Simulation summary

RbMgSbI6 (P312) was studied in r²SCAN+D3(BJ)-ATM (remark: doubtful), where its reciprocal of the direction-averaged inverse hole effective mass equals 5.288 m0. S₈SnZr₃ (C2/m) was studied in r²SCAN+D3(BJ), where its average Zr-site bond length (6 nearest neighbors) equals 2.568 Å. LaSF (lanthanum fluorosulfide) (P6₃/mmc) was studied in DFT-r2SCAN, where its calculated bandgap equals 2.3 eV. In the lab, LaSF (P4/nmm) shows a band gap of 2.71 eV (powder, diffuse reflectance). CGe₂Sn (R3m) was studied in DFT-PBEsol, where its density of states within about 0.2 eV of the Fermi energy equals 0.079 states/eV per atom, its arithmetic mean of the Voigt and Reuss shear moduli equals 56.25 GPa, its Young's modulus E in the Hill approximation equals 139.3 GPa, its c11 equals 172.4 GPa, its c12 equals 51.49 GPa and its c13 equals 37.09 GPa.